Computed values

formula & space group & case & theory & remark & highest zone-center phonon frequency [cm⁻¹] & experiment \\
\hline
γ-AlTi & P4/mmm & pressurized to 5 GPa & MACE-MPA-0 (machine-learned potential) & without LO-TO splitting & 301 & - \\
hexagonal close-packed Lu & - & pressurized to 2 GPa & PBE & without LO-TO splitting & 129 & - \\
AlB2-type NbB$_2$ & P6/mmm & - & PBEsol & without LO-TO splitting & 811 & - \\
KLuS2 & R-3m & - & PET-OMAD-S (machine-learned potential) & without LO-TO splitting & 245 & highest zone-centre phonon 287 cm⁻¹ (single crystal, 300 K, Raman) \\
2H-AlN & - & pressurized to 2 GPa & PBE & without LO-TO splitting & 716 & AlN (F-43m): highest zone-centre phonon 646 cm⁻¹ (film, infrared spectroscopic ellipsometry) \\
B$_2$AsSb & R3m & pressurized to 8 GPa & PBEsol & without LO-TO splitting & 725 & - \\
Al$_2$GaPN$_2$ & P3m1 & - & PET-OMAD-S (machine-learned potential) & without LO-TO splitting & 709 & - \\
Al$_3$W$_2$ & I4/mmm & - & r2SCAN & without LO-TO splitting & 364 & - \\
rhombohedral lithium nitrate & #167 & (0001) biaxial strain, ε = +0.8% & PBEsol & without LO-TO splitting & 1407 & unstrained LiNO3 (R-3c): highest zone-centre phonon 1385 cm⁻¹ (single crystal, polarized Raman spectroscopy) \\
AlTi$_3$C & Pm$\bar{3}$m & - & PBEsol & without LO-TO splitting & 709 & - \\
B2 MoTa & - & lattice fixed to that of WMo & MACE-MPA-0 (machine-learned potential) & without LO-TO splitting & 225 & - \\
HfO2 & P3221 & - & PBEsol & doubtful; without LO-TO splitting & 953 & HfO2 (P21/c): highest zone-centre phonon 773 cm⁻¹ (Raman scattering) \\
Li2RhIn & F-43m & - & PBEsol & without LO-TO splitting & 395 & - \\
Be & P6$_3$/mmc & pressurized to 6 GPa & PET-OMAD-S (machine-learned potential) & without LO-TO splitting & 746 & - \\
GaRu & Pm$\bar{3}$m & lattice fixed to that of RuSi & PBE & without LO-TO splitting & 259 & - \\
GaAlN2 & P4/mmm & -3% uniaxial strain along [001] & PET-OMat-S (machine-learned potential) & without LO-TO splitting & 705 & - \\
rock-salt LaP & Fm$\bar{3}$m & - & PBE+rVV10L & without LO-TO splitting & 161 & - \\
A15 Ta$_3$Sb & - & - & PET-MAD-S 1.6 (machine-learned potential) & without LO-TO splitting & 204 & - \\
TaSiGe$_2$ & R$\bar{3}$m & - & PET-MAD-S 1.6 (machine-learned potential) & doubtful: it relaxed to a cell whose proportions differ from the given one's by over 8%; without LO-TO splitting & 298 & - \\
hcp Cd & P63/mmc & +1.6% uniaxial strain along [0001], other dimensions held & r2SCAN & without LO-TO splitting & 78 & - \\
InPdLi$_2$ & F$\bar{4}$3m & - & PET-OMAD-S (machine-learned potential) & without LO-TO splitting & 378 & - \\
epsilon-TiH$_2$ & I4/mmm & - & RPBE & without LO-TO splitting & 1330 & - \\
CaCN$_2$ & R$\bar{3}$m & - & PET-OMAD-S (machine-learned potential) & without LO-TO splitting & 2043 & highest zone-centre phonon 2031 cm⁻¹ (powder, IR absorption) \\
CoMoSi4 & P4/mmm & - & PBEsol & without LO-TO splitting & 518 & - \\